Q: What does r2SCAN give for GeSi4C in Imm2 (remark: without LO-TO splitting)?
A: The highest zone-center phonon is 588 cm-1.

Task: estimate the PET-OMat-S (machine-learned potential) result for TiAlC2 in P4/mmm (remark: without LO-TO splitting).
Answer: highest zone-center phonon 626 cm-1

Q: What does PBEsol give for WPd3 in P6_3/mmc (remark: without LO-TO splitting)?
A: The highest zone-center phonon is 240 cm-1.

Q: What does PBEsol give for Cs3TeO4F in P-43m (+3% (111) biaxial strain, out-of-plane dimension fixed) (remark: without LO-TO splitting)?
A: The highest zone-center phonon is 755 cm-1.

Q: What does LDA give for delafossite LaCuO2 in R-3m (+1% uniaxial strain along [11-20]) (remark: without LO-TO splitting)?
A: The highest zone-center phonon is 675 cm-1.
Measurements on unstrained LaCuO2 (3-layer polytype, R-3m) find a highest zone-centre phonon of 652 cm⁻¹ (powder, Raman).

Q: What does PBEsol give for rhombohedral KNbO3 in R3m (-0.75% uniaxial strain along [1-100]) (remark: without LO-TO splitting)?
A: The highest zone-center phonon is 577 cm-1.
Experimentally, unstrained KNbO3 (R3m) has a highest zone-centre phonon of 600 cm⁻¹ (A1(TO) frequency).

Q: What does PBEsol give for Sc3Ru2Au in Cmmm (remark: without LO-TO splitting)?
A: The highest zone-center phonon is 280 cm-1.

Task: estimate the LDA result for LaAuO in P4/nmm (remark: without LO-TO splitting).
Answer: highest zone-center phonon 460 cm-1

Task: estimate the SevenNet-l3i5 (machine-learned potential) result for Sn3Si7 in I-4m2 (-1.5% uniaxial strain along [110]) (remark: without LO-TO splitting).
Answer: highest zone-center phonon 433 cm-1

Q: What does PBEsol give for Ti3Sn in Pm-3m (-1.6% biaxial strain in the (001) plane) (remark: without LO-TO splitting)?
A: The highest zone-center phonon is 261 cm-1.

Q: What does PBEsol give for Na2SnTeO6 in R3 (+2% uniaxial strain along [0001], other dimensions held) (remark: without LO-TO splitting)?
A: The highest zone-center phonon is 646 cm-1.

Q: What does HSE06 give for LaAgGa2Al in I-4m2 (remark: without LO-TO splitting)?
A: The highest zone-center phonon is 261 cm-1.

Task: estimate the HSE06 result for TiGeO4 in I-4m2 (-3.6% (110) biaxial strain, out-of-plane dimension fixed) (remark: without LO-TO splitting).
Answer: highest zone-center phonon 856 cm-1

Task: estimate the r2SCAN result for CaZn2GaSi in I4mm (remark: without LO-TO splitting).
Answer: highest zone-center phonon 353 cm-1

Task: estimate the LDA result for AgBiOSe in P4/nmm (remark: without LO-TO splitting).
Answer: highest zone-center phonon 417 cm-1

Task: estimate the PBEsol result for LaYCo in Immm (6 GPa) (remark: without LO-TO splitting).
Answer: highest zone-center phonon 208 cm-1

Task: estimate the SevenNet-0 (machine-learned potential) result for CdSnS2 in P4/mmm (lattice fixed to that of CdPbS2) (remark: without LO-TO splitting).
Answer: highest zone-center phonon 111 cm-1

Task: estimate the PBEsol result for ScPtNiCu in Pmmm (remark: without LO-TO splitting).
Answer: highest zone-center phonon 273 cm-1

Q: What does PBEsol give for AgAl3P2Te2 in P-4m2 (remark: without LO-TO splitting)?
A: The highest zone-center phonon is 413 cm-1.

Q: What does PBEsol give for B11 TiAg in P4/nmm (+1.2% shear strain between [100] and [001]) (remark: without LO-TO splitting)?
A: The highest zone-center phonon is 302 cm-1.

Task: estimate the PBEsol result for M'-type lutetium tantalate (remark: without LO-TO splitting).
Answer: highest zone-center phonon 807 cm-1

Q: What does PBEsol give for Mg2STe in P3m1 (remark: without LO-TO splitting)?
A: The highest zone-center phonon is 361 cm-1.

Task: estimate the PBEsol result for MgSiSb2 in Pna21 (remark: without LO-TO splitting).
Answer: highest zone-center phonon 344 cm-1

Q: What does GFN1-xTB (tight binding) give for C3Si7 in I-4m2 (remark: without LO-TO splitting)?
A: The highest zone-center phonon is 727 cm-1.